According to DFT-PBE, ZnSO4 [F-43m] (at 6 GPa) has a volume of 18.9 Å³ per atom. Experimentally, ZnSO4 (Pnma) at ambient pressure has a volume of 11.48 Å³/atom (diffraction).
According to DFT-PBEsol, hexagonal Pd2RuNiGe2 [P-6m2] (under 7.5 GPa pressure) has a volume of 13.2 Å³ per atom.
At the SevenNet-0 (machine-learned potential) level, cubic BaF2 [Fm-3m] shows a volume of 20.6 Å³ per atom. When it is measured, the volume is 19.86 Å³/atom (diffraction).
At the PBE+U level, cubic SrTiO3 [Pm-3m] (under uniaxial strain of +2.4% in the [111] direction) shows a volume of 12.5 Å³ per atom. Experiment gives unstrained SrTiO3 (Pm-3m) a volume of 11.91 Å³/atom (diffraction).
At the DFT-PBEsol level, hexagonal CoSe [P6_3/mmc] shows a volume of 14.0 Å³ per atom. In the lab, CoSe (P63/mmc) shows a volume of 15.12 Å³/atom (diffraction).
According to DFT-r2SCAN, zinc blende InAs [F-43m] has a volume of 28.5 Å³ per atom. When InAs (F-43m) is measured, the volume is 27.79 Å³/atom (diffraction).
According to DFT-PBEsol, zinc blende SiGe (ε_biax = +0.8% in the (110) plane) has a volume of 21.5 Å³ per atom.
At the AM05 level, cubic Mg3Pd3As4 [P-43m] shows a volume of 20.9 Å³ per atom.
According to DFT-r2SCAN, In2GaAlSb4 [Pmm2] has a volume of 32.1 Å³ per atom.
According to DFT-PBEsol, ZrNbSi2 [Pm] has a volume of 16.2 Å³ per atom.
According to EAM (force field), orthorhombic AgCu2Al [Imm2] (under uniaxial strain of -2.4% in the [001] direction) has a volume of 14.7 Å³ per atom.
According to PET-OMAD-S (machine-learned potential), wurtzite GaN [P63mc] (-0.5% biaxial strain in the (0001) plane) has a volume of 11.3 Å³ per atom. When unstrained GaN (P63mc) is measured, the volume is 11.52 Å³/atom (diffraction).
According to PET-OMat-S (machine-learned potential), orthorhombic NbMo3 [Cmmm] (under uniaxial strain of -2% in the [010] direction) has a volume of 16.3 Å³ per atom.
According to DFT-PBEsol, NiAs-type CrTe (NSP calculation) has a volume of 18.0 Å³ per atom. Measurements on CrTe (P63/mmc) find a volume of 21.31 Å³/atom (diffraction).
According to PET-OMAD-S (machine-learned potential), Ta3Nb5N8 [Imm2] (-2.4% uniaxial strain along [001]) has a volume of 10.3 Å³ per atom.
At the rigid-ion Morse (force field) level, tetragonal TiSiO4 [I-4] (ε_biax = +1% in the (110) plane) shows a volume of 20.1 Å³ per atom.
According to SevenNet-0+D3(BJ) (machine-learned potential), cubic K2PdCl6 [Fm-3m] has a volume of 24.9 Å³ per atom. Experiment gives it a volume of 24.86 Å³/atom (diffraction).
At the DFT-PBEsol level, monoclinic HfMo2N3 [C2/m] shows a volume of 10.4 Å³ per atom.
According to SCAN, trigonal Hg4SSe3 [P3m1] has a volume of 28.3 Å³ per atom.
According to PET-OMat-S (machine-learned potential), rhombohedral AgCuPdSn [R3m] has a volume of 16.8 Å³ per atom.
At the EAM (force field) level, γ-CuTi-type ZrAg (ε_biax = -1.5% in the (100) plane) shows a volume of 20.3 Å³ per atom. Measurements on unstrained ZrAg (P4/nmm) find a volume of 19.85 Å³/atom (diffraction).
At the PET-OMat-S (machine-learned potential) level, cubic Ba2ZrPbO6 [Fm-3m] (ε_biax = -3% in the (001) plane) shows a volume of 15.1 Å³ per atom.
According to rev-vdW-DF2, Sn3GeO4 [C2/m] (+3% uniaxial strain along [001]) has a volume of 17.6 Å³ per atom.
According to rVV10, orthorhombic SnGeSe2 [Pmc2_1] (under uniaxial strain of -3% in the [100] direction) has a volume of 26.8 Å³ per atom.
According to DFT-PBE, Hg4SeTe3 [P-4m2] has a volume of 35.8 Å³ per atom.
At the LAK level, rock salt ScAs [Fm-3m] shows a volume of 21.2 Å³ per atom. Experiment gives it a volume of 20.39 Å³/atom (diffraction).
At the RPBE+D3 level, rhombohedral GaAlP2 [R3m] shows a volume of 20.6 Å³ per atom.
According to PET-OMAD-S (machine-learned potential), hexagonal NaNbS2 [P6_3/mmc] has a volume of 17.5 Å³ per atom. Experiment gives it a volume of 17.81 Å³/atom (diffraction).
According to MACE-MPA-0 (machine-learned potential), monoclinic ZrTi7N8 [P2/m] (under uniaxial strain of +3.6% in the [001] direction) has a volume of 10.1 Å³ per atom.
At the PBEsol+SOC level, tetragonal Sc2Ga2As3N [I4/mmm] shows a volume of 17.4 Å³ per atom.
At the DFT-PBE level, monoclinic Sn3Ge3N8 [Pm] (ε_biax = +0.75% in the (100) plane) shows a volume of 15.0 Å³ per atom.
According to DFT-PBE, CdHgZn2S4 [P3m1] (at 2 GPa) has a volume of 22.5 Å³ per atom.